Calculated properties

Calculations on cubic WC ((110) in-plane biaxial strain of -1%) with DFT (PBEsol) yield a DOS within ~0.2 eV of E_F of 0.513 states/eV per atom, a ΔE vs. the undeformed cell of 3.997 meV atom⁻¹ and an avg. in-plane stress (+ = tension) of -6.830 GPa.
Calculations on TiSi (Cmmm) ((100) in-plane biaxial strain of +3%) with DFT (PBE) yield a DOS within ~0.2 eV of E_F of 0.632 states/eV per atom and an avg. in-plane stress (+ = tension) of 5.218 GPa.
With DFT (PBEsol), we obtain for YSm (P4/mmm) a DOS within ~0.2 eV of E_F of 4.094 states/eV per atom, an average Fermi velocity of 1.040 10⁵ m/s, a near-E_F spin polarization of 69.28 % and a maximum atom-resolved spin moment of 5.597 Bohr magnetons.
Calculations on Ni with DFT-LDA yield a DOS within ~0.2 eV of E_F of 1.625 states/eV per atom, an average Fermi velocity of 2.919 10⁵ m/s, a near-E_F spin polarization of -78.18 % and a maximum atom-resolved spin moment of 0.611 Bohr magnetons. Experiment gives Ni (Fm-3m) an ordered moment of 0.6 μB (for Ni, reduced to saturation at 0 K).
With r2SCAN meta-GGA, we obtain for Ni3Co (R-3m) a DOS within ~0.2 eV of E_F of 1.073 states/eV per atom, an average Fermi velocity of 3.425 10⁵ m/s, a near-E_F spin polarization of -74.16 % and a maximum atom-resolved spin moment of 1.916 Bohr magnetons. In experiments on Ni3Co (Fm-3m), the ordered moment is 1.9 μB (for Co, neutron diffraction).
With DFT (PBE), we obtain for Sn2CuIn (P-6m2) a DOS within ~0.2 eV of E_F of 0.475 states/eV per atom.
With DFT (PBE), we obtain for SnPbTe2 (Pmma) (+1% biaxial strain in (001), no Poisson relaxation) (remark: doubtful) a DOS within ~0.2 eV of E_F of 0.081 states/eV per atom.
Calculations on L21 Co2NiGe with DFT (PBEsol) yield a DOS within ~0.2 eV of E_F of 1.303 states/eV per atom, an average Fermi velocity of 2.230 10⁵ m/s, a near-E_F spin polarization of -56.51 %, a c11 of 212.7 GPa, a c12 of 219.6 GPa and a c44 of 144.0 GPa.
With DFT (PBE), we obtain for β-MoGe2 (I4/mmm) ((001) in-plane biaxial strain of -0.5%) a DOS within ~0.2 eV of E_F of 0.276 states/eV per atom, an average Fermi velocity of 4.023 10⁵ m/s, a ΔE vs. the undeformed cell of 0.909 meV atom⁻¹ and an avg. in-plane stress (+ = tension) of -1.822 GPa.
Calculations on PbAuNi2 (Fm-3m) (keeping the Ni2AuSn lattice) with revPBE yield a DOS within ~0.2 eV of E_F of 0.649 states/eV per atom, an average Fermi velocity of 5.468 10⁵ m/s and a maximum atom-resolved spin moment of 0.000 Bohr magnetons.
Calculations on Mo3Ti (Cmmm) with r2SCAN meta-GGA yield a DOS within ~0.2 eV of E_F of 0.838 states/eV per atom and an average Fermi velocity of 4.630 10⁵ m/s.
With DFT (PBEsol), we obtain for Zn3PAs (Cmme) (external pressure of 8 GPa) a DOS within ~0.2 eV of E_F of 0.173 states/eV per atom.
With r2SCAN meta-GGA, we obtain for NiIrDy2 (Fm-3m) (uniaxial strain ε = +1.5% along [001]) (remark: doubtful) a DOS within ~0.2 eV of E_F of 3.466 states/eV per atom and an average Fermi velocity of 0.999 10⁵ m/s.
With DFT-LDA, we obtain for ZrGa2-type Al2Ti (uniaxial strain ε = -1% along [010]) a DOS within ~0.2 eV of E_F of 0.433 states/eV per atom, a ΔE vs. the undeformed cell of 1.006 meV atom⁻¹ and a uniaxial stress (tension positive) of -1.962 GPa.
Calculations on WPtSi (Cmcm) with DFT-LDA yield a DOS within ~0.2 eV of E_F of 0.610 states/eV per atom.
Calculations on C15 W2Zr ((001) in-plane biaxial strain of -2.4%) with PW91+SOC yield a DOS within ~0.2 eV of E_F of 0.533 states/eV per atom.
With DFT (PBE), we obtain for Ti2VCu3 (P3m1) (at 15 GPa) a DOS within ~0.2 eV of E_F of 0.815 states/eV per atom.
With DFT (PBE), we obtain for LiSc2Ga2 (P4/mbm) (+2.4% biaxial strain in the (100) plane, other dimensions held) (remark: doubtful: the k-mesh, or the interpolation on it, may be too coarse) a DOS within ~0.2 eV of E_F of 0.783 states/eV per atom.
Calculations on Ba2Hf2Se3Te3 (P-6m2) (at 2 GPa) with LAK yield a DOS within ~0.2 eV of E_F of 0.193 states/eV per atom.
Calculations on rock-salt HfN (Fm-3m) with DFT-LDA yield a DOS within ~0.2 eV of E_F of 0.309 states/eV per atom.
Calculations on Pt (Fm-3m) with optB88-vdW yield a DOS within ~0.2 eV of E_F of 1.918 states/eV per atom, an average Fermi velocity of 3.942 10⁵ m/s, a G_H of 46.20 GPa, a VRH-averaged elastic modulus E of 130.3 GPa, a c11 of 276.4 GPa and a c12 of 223.4 GPa. Measurements on it find a shear modulus of 64 GPa (approximate, sample dependent), a Young's modulus of 168 GPa (293 K), a C11 of 346.7 GPa (single crystal, 300 K) and a C12 of 250.7 GPa (single crystal, 300 K).
Calculations on B2 MgY with DFT (PBE) yield a DOS within ~0.2 eV of E_F of 1.283 states/eV per atom, an average Fermi velocity of 3.072 10⁵ m/s, a G_H of 20.16 GPa, a VRH-averaged elastic modulus E of 52.03 GPa, a c11 of 51.67 GPa and a c12 of 36.27 GPa. As measured, it has a shear modulus of 26.8 GPa (Voigt average from measured stiffnesses), a C11 of 53.3 GPa and a C12 of 36.4 GPa.
With DFT (PBE), we obtain for PbCdLi2 (Fm-3m) a DOS within ~0.2 eV of E_F of 0.324 states/eV per atom, an average Fermi velocity of 10.58 10⁵ m/s, a G_H of 15.31 GPa, a VRH-averaged elastic modulus E of 39.42 GPa, a c11 of 38.58 GPa and a c12 of 26.96 GPa.
With revTPSS, we obtain for YHfRu2 (P4/mmm) (-3.6% biaxial strain in the (001) plane) a DOS within ~0.2 eV of E_F of 0.408 states/eV per atom and an average Fermi velocity of 6.824 10⁵ m/s.
With vdW-DF, we obtain for CoRh (P-6m2) ((10-10) in-plane biaxial strain of -1.2%) a DOS within ~0.2 eV of E_F of 1.129 states/eV per atom, an average Fermi velocity of 3.549 10⁵ m/s, a near-E_F spin polarization of -27.57 %, a maximum atom-resolved spin moment of 1.914 Bohr magnetons, a ΔE vs. the undeformed cell of 4.789 meV atom⁻¹ and an avg. in-plane stress (+ = tension) of -4.593 GPa.
Calculations on PtCo (P63/mmc) with DFT (PBE) yield a DOS within ~0.2 eV of E_F of 1.000 states/eV per atom, an average Fermi velocity of 3.678 10⁵ m/s, a near-E_F spin polarization of -64.31 % and a maximum atom-resolved spin moment of 1.929 Bohr magnetons. In the lab, PtCo (CuAuI type, P4/mmm) shows an ordered moment of 1.6 μB (for Co, ordered).
With DFT (PBEsol), we obtain for NaCl-type ScSb a DOS within ~0.2 eV of E_F of 0.186 states/eV per atom and an average Fermi velocity of 6.509 10⁵ m/s.
Calculations on AlInO3 (Pm-3m) with BLYP yield a DOS within ~0.2 eV of E_F of 0.273 states/eV per atom.
With rSCAN, we obtain for Co (Fm-3m) a DOS within ~0.2 eV of E_F of 0.708 states/eV per atom, an average Fermi velocity of 5.178 10⁵ m/s, a near-E_F spin polarization of -63.86 % and a maximum atom-resolved spin moment of 1.933 Bohr magnetons. Experiment gives Co (cubic close-packed (fcc), nanocrystalline, Fm-3m) an ordered moment of 1.8 μB (film, 21.6 nm, for Co, 300 K, SQUID magnetometry).
Calculations on MoNbN2 (P-3m1) with WC yield a DOS within ~0.2 eV of E_F of 0.393 states/eV per atom and an average Fermi velocity of 6.073 10⁵ m/s.
With revPBE, we obtain for PbGeCSi (R3m) (external pressure of 8 GPa) a DOS within ~0.2 eV of E_F of 0.350 states/eV per atom and an average Fermi velocity of 9.649 10⁵ m/s.
Calculations on Ga4Cu3Ba (P4/mmm) with PW91 yield a DOS within ~0.2 eV of E_F of 0.449 states/eV per atom.